Crystal & Space group & Case & experiment & Theory & Remark & Result \\
\hline
Ca2FeTaO6 & P4/mmm & - & - & DFT-LDA & - & density of states within about 0.2 eV of the Fermi level 0.279 states/eV per atom; spin polarisation near the Fermi level -49.33 %; largest spin moment on one atom 2.927 μB \\
L10 TiRh & - & +1.5% [001] uniaxial strain & - & GGA-PBEsol & doubtful: the average over energy may be far from the value at the Fermi level itself, and can even change the other way & density of states within about 0.2 eV of the Fermi level 1.222 states/eV per atom \\
HfRh5Ni2 & I4/mmm & - & - & GGA-PBEsol & - & density of states within about 0.2 eV of the Fermi level 1.343 states/eV per atom \\
Cu5PtNi2 & I4/mmm & - & - & GGA-PBEsol & - & density of states within about 0.2 eV of the Fermi level 0.806 states/eV per atom; shear modulus (Hill average) 68.05 GPa; Young's modulus (Hill average) 183.3 GPa; elastic constant C11 253.5 GPa; elastic constant C12 165.0 GPa; elastic constant C13 179.0 GPa \\
D022-TiNi3 & - & - & - & r2SCAN meta-GGA & - & density of states within about 0.2 eV of the Fermi level 0.711 states/eV per atom; mean Fermi velocity 2.416 10⁵ m/s; energy relative to the P63/mmc structure 65.04 meV/atom \\
CoPt2Ni5 & I4/mmm & +1.5% strain along [001], no Poisson relaxation & - & OFR2 & - & density of states within about 0.2 eV of the Fermi level 1.169 states/eV per atom; spin polarisation near the Fermi level -66.85 %; largest spin moment on one atom 1.959 μB \\
TiCo2Si6 & P-3m1 & (11-20) biaxial strain, ε = -2% & - & r2SCAN meta-GGA & - & density of states within about 0.2 eV of the Fermi level 0.332 states/eV per atom; mean in-plane stress, positive in tension -6.228 GPa \\
Co4Al3Ge & Pmmm & -1% [001] uniaxial strain & - & DFT-LDA & - & density of states within about 0.2 eV of the Fermi level 0.822 states/eV per atom; largest spin moment on one atom 0.000 μB \\
ZrTiZnGa & I-4m2 & - & - & AM05 & - & density of states within about 0.2 eV of the Fermi level 0.820 states/eV per atom; mean Fermi velocity 3.096 10⁵ m/s \\
Rh3Te2 & R32 & - & - & WC & - & density of states within about 0.2 eV of the Fermi level 0.665 states/eV per atom \\
B20 MnGe & - & (111) biaxial strain, ε = -2% & MnGe (P213): ordered moment = 1.81 μB (for Mn, in a model of a helix of constant moment, at 1.8 K, by neutron diffraction, on a powder) & GGA-PBEsol & - & density of states within about 0.2 eV of the Fermi level 0.824 states/eV per atom; spin polarisation near the Fermi level 6.49 %; largest spin moment on one atom 1.869 μB; energy relative to the unstrained cell 8.997 meV/atom; mean in-plane stress, positive in tension -5.360 GPa \\
Ce3Ni2B2N3 & I4/mmm & (001) biaxial strain, ε = +1% & - & r2SCAN+SOC & - & density of states within about 0.2 eV of the Fermi level 1.059 states/eV per atom \\
Ni2PdIn2 & P3m1 & - & - & r2SCAN+rVV10 & - & density of states within about 0.2 eV of the Fermi level 0.525 states/eV per atom \\
WSn2S6 & C2/m & -2% [010] uniaxial strain & - & r2SCAN+rVV10 & - & density of states within about 0.2 eV of the Fermi level 0.509 states/eV per atom; energy relative to the unstrained cell 3.613 meV/atom; uniaxial stress, positive in tension -2.438 GPa \\
Ti2NbCrC3 & Cm & on the lattice of Ti2TaNbC3 & - & GGA-PBEsol & - & density of states within about 0.2 eV of the Fermi level 0.478 states/eV per atom; spin polarisation near the Fermi level 5.31 %; largest spin moment on one atom 0.993 μB \\
Mn6WFe & Amm2 & - & - & GGA-PBEsol & doubtful & density of states within about 0.2 eV of the Fermi level 1.333 states/eV per atom; spin polarisation near the Fermi level 4.00 %; largest spin moment on one atom 2.071 μB \\